We ran PET-OMAD-S+D3(BJ) (machine-learned potential) on rhombohedral ordered AlAs0.75Sb0.25 in R3m, #160 and found that its elastic constant C44 is 29.62 GPa, its Poisson's ratio (Hill average) is 0.289, its Vickers hardness (empirical estimate) is 4.911 GPa, its longitudinal speed of sound in a polycrystal is 5.238 km/s, its transverse speed of sound in a polycrystal is 2.854 km/s and its elastic Debye temperature is 330.3 K. We ran GGA-PBEsol on trigonal Al5BAs6 in P3m1, #156 and found that its elastic constant C44 is 32.62 GPa, its Poisson's ratio (Hill average) is 0.278, its Vickers hardness (empirical estimate) is 6.010 GPa, its longitudinal speed of sound in a polycrystal is 5.802 km/s, its transverse speed of sound in a polycrystal is 3.216 km/s and its elastic Debye temperature is 384.2 K. When rhombohedral Ga5NP2As2 in R3m, #160 is calculated with PET-MAD-S 1.6 (machine-learned potential), the elastic constant C44 is 44.91 GPa. We ran GGA-PBEsol on Cs2SnPbI6 in P4/mmm and found that its elastic constant C44 is 3.83 GPa. We ran MACE-MPA-0 (machine-learned potential) on NbTa2C3 in P-3m1 and found that its elastic constant C44 is 232.9 GPa, its Poisson's ratio (Hill average) is 0.266, its longitudinal speed of sound in a polycrystal is 7.278 km/s, its transverse speed of sound in a polycrystal is 4.109 km/s and its elastic Debye temperature is 606.8 K. When trigonal Zn3S2Te in P3m1, #156 is calculated with PET-OMAD-S (machine-learned potential), the elastic constant C44 is 22.82 GPa. When trigonal Si3Ge2Sn in P3m1, #156 is calculated with GFN1-xTB (tight binding), the elastic constant C44 is 24.77 GPa, the Poisson's ratio (Hill average) is 0.316, the Vickers hardness (empirical estimate) is 4.529 GPa, the longitudinal speed of sound in a polycrystal is 5.298 km/s, the transverse speed of sound in a polycrystal is 2.751 km/s and the elastic Debye temperature is 316.4 K. We ran GGA-PBEsol on rhombohedral Pb3Sn2S2Se3 in R3m, #160 and found that its elastic constant C44 is 50.14 GPa, its Poisson's ratio (Hill average) is 0.264, its longitudinal speed of sound in a polycrystal is 3.668 km/s, its transverse speed of sound in a polycrystal is 2.077 km/s and its elastic Debye temperature is 230.9 K. When rhombohedral LaCeH6 in R-3m, #166 is calculated with PET-OMat-S (machine-learned potential), the elastic constant C44 is 24.87 GPa. When rhombohedral Zn6Se5Te in R3, #146 is calculated with Stillinger-Weber (force field), the elastic constant C44 is 29.12 GPa. We ran PET-OMAD-S (machine-learned potential) on hexagonal ordered Ta0.5Nb0.5N in P-6m2, #187 and found that its elastic constant C44 is 201.5 GPa, its Poisson's ratio (Hill average) is 0.253, its longitudinal speed of sound in a polycrystal is 6.743 km/s, its transverse speed of sound in a polycrystal is 3.876 km/s and its elastic Debye temperature is 586.3 K. We ran PET-OMat-S (machine-learned potential) on tetragonal Cd3SnS2Te2 in P4/mmm, #123 and found that its elastic constant C44 is 17.41 GPa, its Poisson's ratio (Hill average) is 0.309, its longitudinal speed of sound in a polycrystal is 3.592 km/s, its transverse speed of sound in a polycrystal is 1.887 km/s and its elastic Debye temperature is 211.6 K. When In2AsSb in P3m1 is calculated with SevenNet-l3i5 (machine-learned potential), the elastic constant C44 is 14.36 GPa, the Poisson's ratio (Hill average) is 0.332, the Vickers hardness (empirical estimate) is 2.381 GPa, the longitudinal speed of sound in a polycrystal is 3.423 km/s, the transverse speed of sound in a polycrystal is 1.715 km/s and the elastic Debye temperature is 178.5 K. When trigonal Ga3PAsSb in P3m1, #156 (lattice fixed to that of In3PAsSb) is calculated with GGA-PBEsol, the elastic constant C44 is 25.55 GPa. When trigonal CdSiBi2 in P3m1, #156 is calculated with MACE-MPA-0 (machine-learned potential), the elastic constant C44 is 4.02 GPa, the Poisson's ratio (Hill average) is 0.465, the longitudinal speed of sound in a polycrystal is 2.231 km/s, the transverse speed of sound in a polycrystal is 0.569 km/s and the elastic Debye temperature is 58.81 K. When tetragonal Mn3Co3Sn2 in P4mm, #99 is calculated with SevenNet-l3i5 (machine-learned potential) (remark: not the ground state), the elastic constant C44 is 103.7 GPa. We ran rev-vdW-DF2 on trigonal MnBr2 in P-3m1, #164 (remark: not the ground state) and found that its elastic constant C44 is 6.16 GPa, its largest spin moment on one atom is 4.404 μB and its Poisson's ratio (Hill average) is 0.279. In experiments on it, the ordered moment is 5 μB (trigonal, for Mn, 1.35 K). When tetragonal Sr2PbRuO6 in P4/mmm, #123 is calculated with SevenNet-0 (machine-learned potential), the elastic constant C44 is 39.44 GPa, the Poisson's ratio (Hill average) is 0.319, the longitudinal speed of sound in a polycrystal is 5.236 km/s, the transverse speed of sound in a polycrystal is 2.700 km/s and the elastic Debye temperature is 368.5 K. When YCd4SbO4 in P4/mmm is calculated with GGA-PBE, the elastic constant C44 is 29.63 GPa. We ran MACE-MPA-0 (machine-learned potential) on Ga5ScN6 in R3 and found that its elastic constant C44 is 73.07 GPa, its Poisson's ratio (Hill average) is 0.263, its longitudinal speed of sound in a polycrystal is 6.897 km/s, its transverse speed of sound in a polycrystal is 3.913 km/s and its elastic Debye temperature is 565.6 K. We ran GGA-PBE on wurtzite InSb (under 0.5 GPa pressure) (remark: doubtful) and found that its elastic constant C44 is 15.15 GPa, its Poisson's ratio (Hill average) is 0.306, its longitudinal speed of sound in a polycrystal is 3.378 km/s, its transverse speed of sound in a polycrystal is 1.787 km/s and its elastic Debye temperature is 180.0 K. When InSb (F-43m) at ambient pressure is measured, the Poisson's ratio is 0.298 (isotropic average of measured elastic constants), the longitudinal speed of sound is 3.4 km/s, the transverse speed of sound is 1.91 km/s (293 K) and the Debye temperature is 205 K (from elastic constants, ultrasonic elastic constants at low temperature). When tetragonal Y2Tl5In in I4/mmm, #139 is calculated with GGA-PBE, the elastic constant C44 is 18.08 GPa, the Poisson's ratio (Hill average) is 0.352, the longitudinal speed of sound in a polycrystal is 2.609 km/s, the transverse speed of sound in a polycrystal is 1.246 km/s and the elastic Debye temperature is 139.1 K. We ran PET-OMat-S (machine-learned potential) on rhombohedral TiNbCP in R3m, #160 and found that its elastic constant C44 is 131.9 GPa, its Poisson's ratio (Hill average) is 0.255, its longitudinal speed of sound in a polycrystal is 7.734 km/s, its transverse speed of sound in a polycrystal is 4.436 km/s and its elastic Debye temperature is 618.1 K. We ran GFN1-xTB (tight binding) on tetragonal ordered In0.75Al0.25P in P-4m2, #115 and found that its elastic constant C44 is 35.24 GPa, its Poisson's ratio (Hill average) is 0.334, its Vickers hardness (empirical estimate) is 3.919 GPa, its longitudinal speed of sound in a polycrystal is 5.044 km/s, its transverse speed of sound in a polycrystal is 2.516 km/s and its elastic Debye temperature is 287.1 K. When cubic PtIn2 in Fm-3m, #225 is calculated with GGA-PBE, the elastic constant C44 is 28.83 GPa. We ran PET-OMat-S (machine-learned potential) on tetragonal CoPtFe in I4mm, #107 and found that its elastic constant C44 is 82.51 GPa, its Poisson's ratio (Hill average) is 0.398, its longitudinal speed of sound in a polycrystal is 4.217 km/s, its transverse speed of sound in a polycrystal is 1.733 km/s and its elastic Debye temperature is 248.5 K. When trigonal In6As2PSb3 in P31m, #157 is calculated with SevenNet-l3i5 (machine-learned potential), the elastic constant C44 is 15.27 GPa. We ran MACE-MPA-0 (machine-learned potential) on Rh6PtNi in P-6m2 and found that its elastic constant C44 is 72.43 GPa, its Poisson's ratio (Hill average) is 0.327, its longitudinal speed of sound in a polycrystal is 5.406 km/s, its transverse speed of sound in a polycrystal is 2.742 km/s and its elastic Debye temperature is 379.5 K. When tetragonal ordered Ga0.5Al0.5Bi in P-4m2, #115 is calculated with r2SCAN+rVV10 (remark: doubtful), the elastic constant C44 is 25.60 GPa, the Poisson's ratio (Hill average) is 0.301, the longitudinal speed of sound in a polycrystal is 3.303 km/s, the transverse speed of sound in a polycrystal is 1.761 km/s and the elastic Debye temperature is 185.0 K. When tetragonal AgHf2Sb3 in P-4m2, #115 is calculated with PET-OMat-S (machine-learned potential), the elastic constant C44 is 30.13 GPa. We ran PET-OMat-S (machine-learned potential) on tetragonal CrMoO6 in P4/mmm, #123 and found that its elastic constant C44 is 57.54 GPa, its Poisson's ratio (Hill average) is 0.205, its longitudinal speed of sound in a polycrystal is 7.771 km/s, its transverse speed of sound in a polycrystal is 4.733 km/s and its elastic Debye temperature is 654.9 K. When hexagonal Mg10InPb in P-62m, #189 is calculated with PET-OMat-S (machine-learned potential), the elastic constant C44 is 10.80 GPa.